First-principles data

1. beta-MnO2 [P42/mnm], -1% biaxial strain in the (100) plane: GGA-PBEsol lattice parameter c 2.818 Å, crystal density 5.295 g/cc, mean nearest-neighbor separation 1.869 Å, minimum first-shell distance around Mn 1.869 Å, largest Mn–ligand distance in the first coordination shell 1.885 Å, relative change in the (100) interplanar spacing 1.493 % [expt.: unstrained MnO2 (pyrolusite (beta, rutile type), P42/mnm): density 5 g/cm³ (approximate value); unstrained MnO2 (pyrolusite, P42/mnm): c = 2.87 Å (variable between samples)]
2. RhAl$_{7}$ [Pmmm]: MACE-MPA-0 (machine-learned potential) bulk elastic modulus 101 GPa
3. simple cubic arsenic: DFT-LDA ⟨v$_{F}$⟩ 16.92 10⁵ m/s
4. Sr$_{2}$NiP$_{2}$O$_{8}$ [C2/m]: PBE+U atomic volume 14.8 Å^3/atom [expt.: Sr2NiP2O8 (P21/c): volume 13.19 Å³/atom (298 K, diffraction)]
5. HfZr$_{2}$SiO$_{8}$ [C222]: GGA-PBE calculated min. direct gap 3.350 eV
6. ordered Al$_{0.5}$Sc$_{0.25}$In$_{0.25}$N [P2/m]: MACE-MPA-0 (machine-learned potential) minimum optical phonon frequency ω$_{min}$ at the Γ point (imaginary modes negative) 127.8 1/cm
7. Heusler TiCo2Sn [Fm-3m]: PET-OMat-S (machine-learned potential) atomic volume 14.1 Å^3/atom [expt.: volume 14.02 Å³/atom (diffraction)]
8. Na2Al2SiSn [P4mm]: revPBE (remark: doubtful: it includes the strain energy of another functional's geometry) formation energy -0.10 eV atom⁻¹
9. wurtzite aluminium nitride [P6$_{3}$mc], +1% (0001) biaxial strain: GGA-PBEsol relative change in the (0001) interplanar spacing -0.622 %
10. Mn$_{2}$OS [R-3m], ferromagnetic (10-10) planes stacked antiferromagnetically: LDA (VWN) (remark: doubtful: it includes the strain energy of another functional's geometry) energy difference ΔE with respect to the ferromagnetically initialised state 69.73 meV per Mn atom
11. ordered In$_{0.5}$Ga$_{0.5}$As [P3m1], constrained to the InGaSb$_{2}$ lattice: DFT-LDA mean nearest-neighbor separation 2.662 Å, As-site bond length averaged over the 4 nearest neighbours 2.715 Å
12. 2H-carborundum, +2% (11-20) biaxial strain: GFN1-xTB (tight binding) atomic volume 11.7 Å^3/atom [expt.: unstrained SiC (P63mc): volume 10.34 Å³/atom (diffraction)]